Calculated properties

## La3PS6 (space group Cmc2_1)
r2SCAN+rVV10 results
calculated band-gap energy: 2.08 eV

## Tl2InCrCl6 (space group R-3)
HSE06 results
calculated band-gap energy: 2.37 eV

## ZnNiGeO4 (space group P4_122)
r2SCAN+U results
calculated band-gap energy: 2.58 eV

## Sr10Cu5WMo4O30 (space group C2/m)
HSE06 results
calculated band-gap energy: 3.25 eV

## Nb5Mo4Ru (space group P4/mmm)
r2SCAN results
calculated band-gap energy: 0.00 eV

## MgNiRhO4 (space group Imma)
HSE06 results
calculated band-gap energy: 0.09 eV

## EuGa2O4 (space group Ama2)
HSE06 results
calculated band-gap energy: 1.00 eV

## Y2Fe9Al8 (space group R-3m)
r2SCAN results
calculated band-gap energy: 0.00 eV

## K4Zn2SnSi (space group Amm2)
HSE06 results
calculated band-gap energy: 0.69 eV

## silver arsenate (space group R3c)
HSE06 results
calculated band-gap energy: 1.42 eV
experiment: Ag3AsO4 (P-43n): band gap = 1.55 eV (powder, diffuse reflectance)

## Cr2TiO8 (space group C2/c)
HSE06 results
calculated band-gap energy: 3.70 eV

## BaCuMnSe3 (space group P2_1/m)
HSE06 results
calculated band-gap energy: 0.00 eV